{"compound": "Sn₂CGe", "space_group": "P6₃mc, #186", "system": "-2.4% (101̄0) biaxial strain", "method": "LDA+SOC", "density of states within about 0.2 eV of the Fermi level [states/eV per atom]": 0.182}
{"compound": "Ti₂W₂C₃", "space_group": "Imm2, #44", "method": "GGA-PBEsol", "density of states within about 0.2 eV of the Fermi level [states/eV per atom]": 0.410, "shear modulus (Hill average) [GPa]": 177.9, "Young's modulus (Hill average) [GPa]": 442.6, "Poisson's ratio (Hill average)": 0.244, "longitudinal speed of sound in a polycrystal [km/s]": 7.028, "transverse speed of sound in a polycrystal [km/s]": 4.089}
{"compound": "V₄NiPd", "space_group": "Cmmm, #65", "system": "(001) in-plane biaxial strain of +3%, no out-of-plane cell relaxation", "method": "r²SCAN", "density of states within about 0.2 eV of the Fermi level [states/eV per atom]": 1.093, "energy relative to the unstrained cell [meV/atom]": 29.83, "mean in-plane stress, positive in tension [GPa]": 11.41}
{"compound": "Hf3NbC2N2", "space_group": "P4mm", "method": "r²SCAN", "density of states within about 0.2 eV of the Fermi level [states/eV per atom]": 0.248}
{"compound": "Hf₃TiN", "space_group": "Pm3̄m, #221", "method": "rSCAN", "density of states within about 0.2 eV of the Fermi level [states/eV per atom]": 0.934}
{"compound": "ordered Al₀.₅Ga₀.₅Co", "space_group": "Fm3̄m, #225", "method": "TPSS", "density of states within about 0.2 eV of the Fermi level [states/eV per atom]": 0.558, "mean Fermi velocity [10⁵ m/s]": 2.746}
{"compound": "body-centered cubic tantalum", "method": "LAK", "density of states within about 0.2 eV of the Fermi level [states/eV per atom]": 1.267, "mean Fermi velocity [10⁵ m/s]": 5.820, "Drude plasma energy (mean over directions) [eV]": 8.052, "resistivity times mean free path, ρλ (mean over directions) [10⁻¹⁶ Ω m²]": 4.846, "expt.": "plasma energy = 7.2 eV (295 K, Drude fit)"}
{"compound": "VNi₂Ag", "space_group": "P4/mmm, #123", "method": "r²SCAN", "density of states within about 0.2 eV of the Fermi level [states/eV per atom]": 0.918, "mean Fermi velocity [10⁵ m/s]": 2.960}
{"compound": "TiTaAl₄", "space_group": "Amm2, #38", "method": "MS-PBEl", "density of states within about 0.2 eV of the Fermi level [states/eV per atom]": 0.410}
{"compound": "CdHfZn4", "space_group": "P6/mmm", "method": "DFT-LDA", "density of states within about 0.2 eV of the Fermi level [states/eV per atom]": 0.288}
{"compound": "Sb2CrO2Se3", "space_group": "I4/mmm", "method": "DFT-LDA", "density of states within about 0.2 eV of the Fermi level [states/eV per atom]": 0.590, "spin polarisation near the Fermi level [%]": 41.70, "largest spin moment on one atom [μB]": 3.158}
{"compound": "Sr₂MnO₃", "space_group": "Immm, #71", "method": "HSEsol", "density of states within about 0.2 eV of the Fermi level [states/eV per atom]": 0.091, "spin polarisation near the Fermi level [%]": 36.32, "largest spin moment on one atom [μB]": 3.037}
{"compound": "Sc₂AuZnSi₂", "space_group": "P6̄m2, #187", "method": "GGA-PBEsol", "density of states within about 0.2 eV of the Fermi level [states/eV per atom]": 0.555}
{"compound": "Sn₇C", "space_group": "P4̄3m, #215", "method": "r2SCAN+rVV10", "density of states within about 0.2 eV of the Fermi level [states/eV per atom]": 0.279}
{"compound": "Sc₂ZrZnN", "space_group": "P4/mmm, #123", "method": "PBEsol+SOC", "density of states within about 0.2 eV of the Fermi level [states/eV per atom]": 0.407}
{"compound": "VFeCoZn", "space_group": "F4̄3m, #216", "method": "DFT-LDA", "density of states within about 0.2 eV of the Fermi level [states/eV per atom]": 0.306, "mean Fermi velocity [10⁵ m/s]": 2.008}
{"compound": "CdGaSn₂", "space_group": "P4/mmm, #123", "method": "HSE", "remark": "doubtful", "density of states within about 0.2 eV of the Fermi level [states/eV per atom]": 0.396, "mean Fermi velocity [10⁵ m/s]": 10.89}
{"compound": "Pd₇Te", "space_group": "Fm3̄m, #225", "method": "optB88-vdW", "density of states within about 0.2 eV of the Fermi level [states/eV per atom]": 1.451}
{"compound": "Hf₂VMo₂", "space_group": "R3̄m, #166", "system": "[112̄0] axis strained uniaxially by +1.2%", "method": "HSE", "density of states within about 0.2 eV of the Fermi level [states/eV per atom]": 0.723, "energy relative to the unstrained cell [meV/atom]": 0.866, "uniaxial stress, positive in tension [GPa]": 1.340}
{"compound": "MgZrAuPd", "space_group": "F-43m", "method": "r2SCAN+SOC", "density of states within about 0.2 eV of the Fermi level [states/eV per atom]": 0.626, "mean Fermi velocity [10⁵ m/s]": 4.973}
{"compound": "SrAuSi", "space_group": "P6̄m2, #187", "method": "rSCAN", "density of states within about 0.2 eV of the Fermi level [states/eV per atom]": 0.497, "mean Fermi velocity [10⁵ m/s]": 5.950}
{"compound": "HfZr2TiN4", "space_group": "Pmm2", "method": "GGA-PBEsol", "density of states within about 0.2 eV of the Fermi level [states/eV per atom]": 0.357, "shear modulus (Hill average) [GPa]": 169.2, "Young's modulus (Hill average) [GPa]": 421.2, "Poisson's ratio (Hill average)": 0.244, "longitudinal speed of sound in a polycrystal [km/s]": 7.600, "transverse speed of sound in a polycrystal [km/s]": 4.420}
{"compound": "V₂CuGa", "space_group": "P4/mmm, #123", "method": "rMS-RPBEl", "density of states within about 0.2 eV of the Fermi level [states/eV per atom]": 0.839, "mean Fermi velocity [10⁵ m/s]": 3.288}
{"compound": "LaCo₅Al₂", "space_group": "I4/mmm, #139", "method": "PBEsol+SOC", "density of states within about 0.2 eV of the Fermi level [states/eV per atom]": 1.057, "largest spin moment on one atom [μB]": 1.256, "largest orbital moment on one atom, in size [μB]": 0.081}
{"compound": "HfTiCu", "space_group": "P4/nmm, #129", "method": "r²SCAN", "density of states within about 0.2 eV of the Fermi level [states/eV per atom]": 0.502}
{"compound": "Mn₂FeNi", "space_group": "Pmm2, #25", "method": "SG4", "density of states within about 0.2 eV of the Fermi level [states/eV per atom]": 1.177, "mean Fermi velocity [10⁵ m/s]": 2.166, "shear modulus (Hill average) [GPa]": 149.1, "Young's modulus (Hill average) [GPa]": 382.8, "Poisson's ratio (Hill average)": 0.284, "longitudinal speed of sound in a polycrystal [km/s]": 7.348}
{"compound": "Co₂TiAl", "space_group": "P4/mmm, #123", "method": "LAK", "remark": "doubtful", "density of states within about 0.2 eV of the Fermi level [states/eV per atom]": 0.262, "mean Fermi velocity [10⁵ m/s]": 4.732, "spin polarisation near the Fermi level [%]": 97.14, "largest spin moment on one atom [μB]": 1.020, "expt.": "Co2TiAl (Fm-3m): ordered moment = 0.35 μB (for Co)"}
{"compound": "PdIn2", "space_group": "Fm-3m", "method": "r²SCAN", "density of states within about 0.2 eV of the Fermi level [states/eV per atom]": 0.359, "mean Fermi velocity [10⁵ m/s]": 12.27}
{"compound": "In₂Al₂NAs₃", "space_group": "Amm2, #38", "method": "HSE", "density of states within about 0.2 eV of the Fermi level [states/eV per atom]": 0.057}
{"compound": "MAX-phase niobium gallium carbide", "method": "HSE", "density of states within about 0.2 eV of the Fermi level [states/eV per atom]": 0.339}
{"compound": "Sc₂RuPd", "space_group": "P4/mmm, #123", "method": "WC", "density of states within about 0.2 eV of the Fermi level [states/eV per atom]": 0.314, "mean Fermi velocity [10⁵ m/s]": 4.944}
{"compound": "HfMo₂N₂", "space_group": "Immm, #71", "system": "in the unit cell of HfTi₂N₂", "method": "HISS+SOC", "density of states within about 0.2 eV of the Fermi level [states/eV per atom]": 0.291}